Simulation summary

Compound; Space group; System; measured; Theory; Remark; Result
SnPb4S2Se3; R3m, rhombohedral; -; -; r²SCAN; doubtful; hole conductivity effective mass (directional harmonic mean) 0.119 m_e
AgNi4Ca2Sb3; P-4m2, tetragonal; fixed Ca2Pd4AgSb3 cell; -; HISS+SOC; doubtful; near-Fermi-level density of states (DOS, window half-width ≈ 0.2 eV) 0.411 states/eV per atom
CrCuRb2Cl6; P-3m1, trigonal; ferromagnetic alignment; -; PBEsol; -; volume per atom 24.2 Å^3/atom
orthorhombic KCNS; -; -; refractive index 1.66 (at 589 nm); PBEsol; -; "min. optical phonon freq. at Γ (imag. as negative) 65.14 1/cm; one-third of the trace of the high-frequency dielectric tensor 2.958; directionally averaged long-wavelength refractive index 1.720"
SnMgAg2S4; Ama2, orthorhombic; -; -; SevenNet-l3i5 (machine-learned potential); -; K_0 49 GPa
Zr2V4TaMoGe4; I4mm; on the lattice of Zr2Ti4TaMoGe4; -; PET-OMAD-S (machine-learned potential); -; "Voigt–Reuss–Hill shear modulus 40.39 GPa; modulus of elasticity (Hill average) 110.0 GPa; elastic tensor component C11 281.9 GPa; elastic tensor component C12 37.08 GPa; elastic tensor component C13 73.41 GPa; elastic tensor component C33 258.5 GPa"
Ga2Ag2ScSr; P-3m1, trigonal; +1.5% uniaxial deformation along [0001]; -; HSE06; -; calculated electronic band gap 0.00 eV
Sn2HfPbO6; P4mm; -; -; mBJ; -; electron effective mass m* 0.39 m_e
Pb3S4; Pbam; -; -; r²SCAN; -; formation enthalpy -0.44 eV per atom
Hg2CdZn2Se2Te3; P1, triclinic; Cm site ordering, fraction of unlike pairs = 46%; -; HSE06; -; calculated electronic band gap 1.01 eV
Ga3InAs3Sb; R3m, rhombohedral; -; -; PBEsol; -; volume per atom 25.5 Å^3/atom
gamma''-Ni3Nb; I4/mmm, tetragonal; -2% uniaxial deformation along [001]; -; PBEsol+DMFT; -; calculated electronic band gap 0.00 eV
beta-silver gallate; -; +0.5% (100) biaxial strain; unstrained AgGaO2 (Pna21): band gap 2.2 eV (powder); r²SCAN; -; calculated electronic band gap 0.64 eV
CoIr2W; Amm2, orthorhombic; -; -; MACE-MPA-0 (machine-learned potential); without LO-TO splitting; top zone-centre optical mode 216 1/cm
C16H6S6; C2/c, monoclinic; at 3 GPa; -; r²SCAN+D3(BJ)-ATM; -; electron effective mass m* 2.14 m_e
PtMoNb2; P4/mmm, tetragonal; -; -; WC; -; "near-Fermi-level density of states (DOS, window half-width ≈ 0.2 eV) 0.927 states/eV per atom; mean Fermi velocity ⟨v_F⟩ 3.856 10⁵ m/s"